Computed values

compound	symmetry	case	functional	V/N [A^3/atom]	measured
TlLuZrS6	Pmmm	-	r2SCAN+rVV10	22.5	-
Th5As6Br2	C2	-	r2SCAN+rVV10	27.4	-
Rb3K3Ag2O2	R-3m	-	r2SCAN+rVV10	31.2	-
YCrCl6	R3	-	r2SCAN+rVV10	25.6	-
Ra2BaUO6	P21/c	-	r²SCAN	19.2	-
NaSr2Fe2O6	I4/mmm	-	r²SCAN	12.6	-
CuAlCl4	P-42c	-	PBE	26.7	CuAlCl4 (Pna21): volume = 25.06 Å³/atom (293 K, diffraction)
La3TiSb5	P63/mcm	-	r2SCAN+rVV10	27.6	-
K2O2	Immm	-	r2SCAN+rVV10	18.5	K2O2 (Cmce): volume = 19.10 Å³/atom (diffraction)
LiCu2O2	C2/m	-	r²SCAN	10.0	-
CsCaAlF6	F-43m	-	r2SCAN0	15.7	-
Tl2AgI3	R-3	-	HSEsol	33.8	volume = 34.87 Å³/atom (diffraction)
RuSbS	P21/c	-	r²SCAN	18.5	-
LaPt4Si2	Cmmm	treated as non-magnetic	PBE	17.7	-
AcSI	R-3m	-	r²SCAN	39.9	-
SmTl	Pm-3m	-	r²SCAN	28.3	volume = 28.09 Å³/atom (diffraction)